Computed values

formula; space group; theory; remark; result; lab value
spinel mercury chromium selenide; -; LAK; -; lattice constant a 11.008 Å; a = 10.753 Å (cubic)
scheelite-type sodium periodate; I41/a, #88; B3LYP; -; "lattice constant a 5.416 Å; lattice constant c 12.226 Å"; a = 5.331, c = 11.954 Å (tetragonal)
Gd-Ni compound GdNi; Cmcm, #63; r2SCAN+D3; -; "lattice constant a 3.736 Å; lattice constant b 10.256 Å; lattice constant c 4.152 Å"; a = 3.764, b = 10.329, c = 4.242 Å (diffraction, on the paper's own axes)
sodium peroxide; P-62m, #189; r2SCAN; -; "lattice constant a 6.181 Å; lattice constant c 4.446 Å"; a = 6.22, c = 4.47 Å (hexagonal)
rhenium boride (Re3B); Cmcm, #63; PBE; -; "lattice constant a 2.905 Å; lattice constant b 9.397 Å; lattice constant c 7.337 Å"; a = 2.89, b = 9.313, c = 7.258 Å (diffraction, on the paper's own axes)
FeSi2; Cmce; r2SCANh; -; "lattice constant a 9.781 Å; lattice constant b 7.665 Å; lattice constant c 7.725 Å"; a = 9.879, b = 7.799, c = 7.839 Å (on the paper's own axes)
KSb; P21/c; HSE06; -; "lattice constant a 7.274 Å; lattice constant b 6.986 Å; lattice constant c 13.519 Å; cell angle β 115.25 degrees"; a = 7.156, b = 6.917, c = 13.355 Å (diffraction, on the paper's own axes)
chromium aluminum carbide MAX phase; P63/mmc, #194; BEEF-vdW; -; "lattice constant a 2.850 Å; lattice constant c 12.752 Å"; a = 2.86, c = 12.8 Å
type-I clathrate Ba4Au3Ge20; -; SCAN; -; lattice constant a 10.786 Å; a = 10.797 Å (clathrate type I, 298 K)
gamma-InSe; R3m; revPBE; it relaxed far from the starting structure; "lattice constant a 4.132 Å; lattice constant c 33.887 Å"; a = 4.005, c = 24.96 Å (rhombohedral, X-ray diffraction)
potassium niobium sulfide (K4Nb2S11); Pca21, #29; AM05; -; "lattice constant a 13.406 Å; lattice constant b 7.531 Å; lattice constant c 18.188 Å"; a = 13.107, b = 7.471, c = 17.966 Å (293 K, diffraction, on the paper's own axes)
antifluorite magnesium silicide; -; RPBE; -; lattice constant a 6.419 Å; a = 6.39 Å (fluorite, X-ray powder diffraction)